Calculated properties

Q: What does MS2 give for rock-salt thallium monochloride in Fm-3m?
A: The calculated direct band gap is 2.416 eV.
Measurements on TlCl (Pm-3m) find a smallest direct gap of 3.42 eV.

Q: What does DD-RSH-CAM give for hexagonal W2MoSe6 in P-6m2?
A: The calculated direct band gap is 1.766 eV.

Task: estimate the DFT-r2SCAN result for orthorhombic NaS2TaO7 in Cmcm.
Answer: calculated direct band gap 3.073 eV

Task: estimate the DFT-HSE06 result for β-plumbic oxide in P42/mnm (+2% biaxial strain in the (001) plane).
Answer: calculated direct band gap 0.302 eV and median ħω of optical transitions 5.316 eV

Q: What does DFT (LDA) give for trigonal RbTlAg2Te2 in P-3m1?
A: The calculated direct band gap is 0.261 eV.

Task: estimate the r2SCAN+rVV10 result for C5N4 in R3c (+3% biaxial strain in the (11-20) plane).
Answer: calculated direct band gap 6.161 eV

Task: estimate the HSE06+D3 result for triclinic C7H3ClN2O2 in P-1 (+2.25% biaxial strain in the (001) plane, other dimensions held).
Answer: calculated direct band gap 3.928 eV, directional harmonic mean hole mass ⟨1/m_h*⟩⁻¹ 3.483 m₀, E(ε) − E(0) 0.332 meV atom⁻¹ and mean in-plane stress (negative in compression) 0.399 GPa

Q: What does DFT-HSE06 give for rhombohedral Be3HgZn3Se7 in R3m (on the lattice of Be3HgZn3S7)?
A: The calculated direct band gap is 2.258 eV.

Q: What does DD-RSH-CAM give for orthorhombic vanadium trifluoride oxide in Aem2?
A: The calculated direct band gap is 6.740 eV.

Task: estimate the DFT-HSE06 result for zinc-blende magnesium selenide in F-43m.
Answer: calculated direct band gap 3.652 eV
Experimentally, it has a band gap of 4.0 eV (zincblende).

Q: What does r2SCAN50 give for Ba4Zn2PNAs2 in Pm?
A: The calculated direct band gap is 3.370 eV.

Q: What does HSE06+D3(BJ) give for tetragonal sulfur(VI) oxide in P-421c (at 1 GPa)?
A: The calculated direct band gap is 7.630 eV.

Q: What does DFT-HSE06 give for wurtzite-stannite CZGeS (+0.8% uniaxial strain along [010])?
A: The calculated direct band gap is 1.839 eV.
Experimentally, unstrained Cu2ZnGeS4 (Pmn21) has a smallest direct gap of 2.38 eV (300 K, electrolyte electroreflectance).

Q: What does HSE06+D3(BJ) give for monoclinic AuPSe2 in Pm?
A: The calculated direct band gap is 0.792 eV.

Q: What does RS-DDH give for rhombohedral Rb2K2ZnP2 in R-3m (+3.6% uniaxial strain along [1-100])?
A: The calculated direct band gap is 1.988 eV.

Task: estimate the r2SCAN+D3(BJ) result for orthorhombic carbon diselenide in Cmce (at 4 GPa).
Answer: calculated direct band gap 1.552 eV

Q: What does DFT-HSE06 give for monoclinic In4SiO8 in C2/m (at 12 GPa)?
A: The calculated direct band gap is 3.238 eV.

Q: What does HSE06+D3 give for CS14 in R-3m (+3% biaxial strain in the (0001) plane, other dimensions held)?
A: The calculated direct band gap is 3.800 eV, the directional harmonic mean hole mass ⟨1/m_h*⟩⁻¹ is 3.312 m₀, the E(ε) − E(0) is 1.368 meV atom⁻¹ and the mean in-plane stress (negative in compression) is 0.317 GPa.

Task: estimate the TM result for orthorhombic MgAs2 in Cmce (on the lattice of MgP2).
Answer: calculated direct band gap 0.377 eV

Q: What does DFT-PBEsol give for orthorhombic K2Li4SbAs in Pmm2 (+2.25% biaxial strain in the (001) plane, other dimensions held)?
A: The calculated direct band gap is 0.702 eV.

Q: What does rVV10 give for triclinic C2H8Cl2N4Se2Zn in P-1?
A: The calculated direct band gap is 3.118 eV.

Task: estimate the DFT-HSE06 result for trigonal PbZnTe2 in P3m1.
Answer: calculated direct band gap 1.609 eV

Q: What does DFT-HSE06 give for In2GaAlN4 in Imm2 (-1% biaxial strain in the (001) plane)?
A: The calculated direct band gap is 1.692 eV, the E(ε) − E(0) is 1.707 meV atom⁻¹ and the mean in-plane stress (negative in compression) is -1.985 GPa.

Q: What does r2SCANh give for monoclinic stannic sulfide in P21/c?
A: The calculated direct band gap is 3.037 eV.
When SnS2 (CdI2 type, P-3m1) is measured, the smallest direct gap is 2.88 eV (single crystal, forbidden direct transitions, optical absorption).